Computed values

MoVS2Se2 (space group P-6m2), -1.2% biaxial strain in the (0001) plane
functional: PBE+D3(BJ)
net spin moment: 0.13 μ_B/atom

monoclinic AlB₂N₃ (space group C2/m), pressurized to 2 GPa
functional: r2SCAN+rVV10
longest center-to-vertex distance in the B coordination polyhedron: 1.513 Å
volume change: -4.555 %

RbF (space group F-43m)
functional: PBE
volume: 31.1 A^3/atom
measured: RbF (Fm-3m): volume 22.43 Å³/atom (diffraction)

monoclinic gadolinium aluminum gallium oxide Gd₂AlGaO₆ (space group Cm)
functional: PBEsol
E_form: -2.79 eV atom⁻¹

tetragonal intermetallic Cu₃Ni (space group I4/mmm), ε_[100] = -1%, uniaxial
functional: r2SCAN
remark: doubtful: the average over energy may be far from the value at the Fermi level itself, and can even change the other way
DOS near EF (about ±0.2 eV): 0.437 states/eV per atom

tetragonal Si₂CGe (space group I4̄2d), (100) biaxial strain, ε = +1.5%
functional: PBEsol
lowest zone-center optical phonon frequency (negative if imaginary): 145.0 cm^-1

GeC (space group P3m1)
functional: GFN1-xTB (tight binding)
remark: without LO-TO splitting
maximum zone-center phonon frequency (no LO-TO splitting): 679 cm^-1

orthorhombic titanium molybdenum nitride TiMoN₂ (space group Pmm2), (100) biaxial strain, ε = -1%
functional: PBEsol
E(ε) − E(0): 4.829 meV per atom
mean in-plane stress (negative in compression): -7.916 GPa

cubic intermetallic Li₂PtGa (space group F4̄3m), (110) biaxial strain, ε = +3%
functional: PBEsol
volume: 14.1 A^3/atom
measured: unstrained Li2PtGa (F-43m): volume 13.97 Å³/atom (diffraction)

cubic mercury oxide HgO₂ (space group Pa3̄)
functional: PBE
remark: without LO-TO splitting
maximum zone-center phonon frequency (no LO-TO splitting): 757 cm^-1

tetragonal PtCdSeTe (space group P4/mmm)
functional: r2SCAN
mass per unit volume: 9.592 g/cc
average nearest-neighbor distance: 2.790 Å
lattice parameter a: 3.945 Å
unit-cell parameter c: 5.718 Å
avg. NN distance at the Cd site (6 neighbors): 2.813 Å

monoclinic Cd₃Zn₃STe₅ (space group Cm), (001) biaxial strain, ε = -1%
functional: GLLB-SC
calculated Eg: 1.33 eV